Within SevenNet-l3i5 (machine-learned potential), Ag3Au3O4 [R-3m, #166] is found to have a bulk modulus of 43 GPa.
Within r2SCAN meta-GGA, Hf3TiZn4 [Im-3m, #229] is found to have a density of 10.26 g/cm³, a mean distance to the nearest neighbour of 2.811 Å, a lattice constant a of 6.491 Å, a mean distance from Ti to its 12 nearest neighbours of 2.956 Å and a mean distance from Hf to its 12 nearest neighbours of 2.956 Å.
Within r2SCAN meta-GGA, InGaP2 [Pmn21] is found to have a lowest optical phonon at the zone centre (negative if imaginary) of 56.72 cm⁻¹, a mean lattice thermal conductivity at 300 K of 42.71 W/(m K) and a mean lattice thermal conductivity at 300 K with a single isotope of each element of 43.74 W/(m K).
Within HSE06+D3, ICl3 [P-1, #2] (at 4 GPa) is found to have a volume of 25.4 Å³/atom. Measurements on ICl3 (P-1) at ambient pressure find a volume of 29.24 Å³/atom (123 K, diffraction).
Sr2BiH2 [I4/mmm] was studied in HISS, where its density of states within about 0.4 eV of the Fermi level equals 0.129 states/eV per atom.
Ta3NbV2C6 [P4mm, #99] was studied in r2SCAN meta-GGA, where its volume equals 10.5 Å³/atom.
Within MACE-MPA-0 (machine-learned potential), LaYTl2S4 [P2/m] (+1.6% biaxial strain in the (001) plane) is found to have an energy relative to the unstrained cell of 3.527 meV/atom and a mean in-plane stress, positive in tension of 1.231 GPa.
RbNaPH [P3m1] was studied in MACE-MPA-0 (machine-learned potential), where its shear modulus (Hill average) equals 10.40 GPa, its Young's modulus (Hill average) equals 26.20 GPa, its elastic constant C11 equals 47.00 GPa, its elastic constant C12 equals 17.27 GPa, its elastic constant C13 equals 8.32 GPa and its elastic constant C33 equals 19.78 GPa.
Within PET-OMAD-S (machine-learned potential), Ti2SiGe3 [Cm, #8] is found to have an energy of formation of -0.39 eV/atom.
Within HSE12s, HfSeTe [P3m1, #156] (ε_biax = +3% in the (0001) plane) is found to have a calculated smallest direct gap of 1.516 eV.
Within r2SCAN meta-GGA, AlSnGe2C3N [Pm, #6] is found to have a volume of 12.7 Å³/atom.
Within r2SCAN meta-GGA, HfTiSn2C4 [P3m1, #156] (remark: without LO-TO splitting) is found to have a top optical phonon of 736 cm-1.
Ta2Co [I4/mcm, #140] (ε_biax = +2% in the (110) plane) was studied in r2SCAN meta-GGA (remark: without LO-TO splitting), where its top optical phonon equals 305 cm-1.
Li5HF4 [R-3m, #166] was studied in PET-MAD-S 1.6 (machine-learned potential), where its bulk modulus equals 63 GPa.
Within r2SCAN meta-GGA, BeSe [P42/mnm, #136] is found to have a lattice constant a of 6.274 Å, a lattice constant c of 3.669 Å, a density of 4.047 g/cm³, a mean distance to the nearest neighbour of 2.215 Å, a shortest distance from Se to its first shell of neighbours of 2.215 Å and a longest distance from Se to its first shell of neighbours of 2.263 Å. When BeSe (sphalerite, F-43m) is measured, the density is 4.315 g/cm³.
Within PET-OMat-S (machine-learned potential), Li2CdSiSe4 [I-4, #82] is found to have a lowest optical phonon at the zone centre (negative if imaginary) of 59.96 cm⁻¹.